Simulation summary

[r2SCAN] RhScP (space group No. 189): calculated band gap = 0.00 eV
[evGW0] Ga2TiO5 (space group Cmcm): calculated band gap = 5.72 eV
[r2SCAN] CrB-type nickel monoboride: calculated band gap = 0.00 eV [experiment: band gap = 0 eV (metallic, no gap)]
[r2SCAN] Al7Pd2Ti (space group No. 139): calculated band gap = 0.00 eV
[r2SCAN+rVV10] TlOCl (thallium oxychloride) (space group No. 166): calculated band gap = 1.13 eV
[G0W0 with spin-orbit coupling] RbBiCl4 (space group P2/c): calculated band gap = 4.95 eV
[HSE06] InNaI2 (space group No. 166): calculated band gap = 2.67 eV
[r2SCAN] Nb6TlS8 (space group No. 147): calculated band gap = 0.00 eV
[r2SCAN] AgReO4 (space group I41/a): calculated band gap = 2.44 eV
[HSE06] titanium dioxide-II (space group No. 60): calculated band gap = 4.20 eV [experiment: TiO2 (Pbcn): band gap = 3.18 eV (powder, nanostructure, valence-loss EELS and UV-VIS diffuse reflectance)]
[r2SCAN] La2C (space group No. 166): calculated band gap = 0.00 eV
[DD-r2SCANH with spin-orbit coupling] CsAlO2 (cesium aluminate) (space group No. 227): calculated band gap = 8.04 eV
[PBE] Rh5Ce4Ba (space group No. 11), spin-unpolarized: calculated band gap = 0.00 eV
[HSE06+D3] NbSe2I2 (space group No. 2): calculated band gap = 1.65 eV
[r2SCAN] MgZn2-type Ag2K: calculated band gap = 0.00 eV
[r2SCAN] ZnZrSb2O8 (space group P2): calculated band gap = 3.13 eV